Computed values

| compound | symmetry | system | theory | result | experiment |
|---|---|---|---|---|---|
| rhombohedral InCd$_{2}$SbO$_{6}$ | R3 | uniaxially strained by +1.5% along [0001] | GGA-PBEsol | atomic volume 12.7 Å3/atom | - |
| trigonal ordered In$_{0.5}$Al$_{0.5}$As | P3m1 | - | GW (G0W0 from r2SCAN) | calculated smallest direct gap 1.536 eV | - |
| Sr4PbSe5 | I4/mmm | - | SevenNet-l3i5 (machine-learned potential) | bulk elastic modulus 41 GPa | - |
| tetragonal Ga$_{2}$Mo$_{3}$ | P4/mbm | - | GGA-PBEsol | near-Fermi-level density of states (DOS, window half-width ≈ 0.2 eV) 0.746 states/eV per atom; Hill shear modulus 99.68 GPa; modulus of elasticity (Hill average) 259.7 GPa; elastic constant C$_{11}$ 313.2 GPa; elastic constant C$_{12}$ 195.7 GPa; elastic constant C$_{13}$ 162.4 GPa | - |
| tetragonal AgCo$_{2}$Zr$_{2}$ | P4/mbm | - | DFT-LDA | atomic volume 15.3 Å3/atom | - |
| Ti2Nb3Cu5 | P4/mmm | - | r2SCAN+rVV10 | atomic volume 14.4 Å3/atom | - |
| tetragonal PdNb | P4/mmm | - | PBEsol+DMFT | calculated energy gap 0.00 eV | - |
| W | Fd-3m | +0.75% biaxial strain in the (001) plane | DFT-LDA | atomic volume 16.2 Å3/atom | unstrained W (Im-3m): volume 15.85 Å³/atom (298 K, diffraction) |
| orthorhombic RhCoTiSi | Cmmm | - | r2SCAN+rVV10 | near-Fermi-level density of states (DOS, window half-width ≈ 0.4 eV) 0.600 states/eV per atom | - |
| AuInSe2 | I-42d | - | HSE | formation energy from the elements -0.40 eV per atom | - |
| tetragonal HgNi$_{2}$Sc$_{3}$ | P4/mmm | - | PET-OMat-S (machine-learned potential) | Hill shear modulus 42.36 GPa; modulus of elasticity (Hill average) 110.4 GPa; elastic constant C$_{11}$ 148.4 GPa; elastic constant C$_{12}$ 65.05 GPa; elastic constant C$_{13}$ 66.40 GPa; elastic constant C$_{33}$ 146.1 GPa | - |
| monoclinic FeMnYSi$_{2}$ | C2 | - | PET-OMat-S (machine-learned potential) | polycrystalline transverse sound velocity 3.472 km s⁻¹; Debye temperature Θ$_{D}$ from the average sound velocity 463.8 K | - |
| tetragonal HgSn$_{4}$SeTe$_{4}$ | I4mm | - | r²SCAN | calculated density 6.854 g/cm³; avg. NN distance r$_{NN}$ 3.032 Å; unit-cell edge length a 4.378 Å; unit-cell edge length c 31.98 Å; average Sn-site bond length (6 nearest neighbors) 3.123 Å | - |
| orthorhombic AlBN$_{2}$ | Pmm2 | pressurized to 8 GPa | HSE | calculated smallest direct gap 4.083 eV | - |
| tetragonal zirconium monosulfide | P4/nmm | uniaxially strained by +2% along [100] | MACE-MPA-0 (machine-learned potential) | energy difference ΔE with respect to the unstrained lattice 2.886 meV atom⁻¹; uniaxial stress (+ tensile, − compressive) 2.528 GPa | - |
| tetragonal KCsH$_{2}$Br$_{4}$ | I422 | - | HSE06+BSE | refractive index at λ = 589 nm from the Bethe–Salpeter equation 1.878 | - |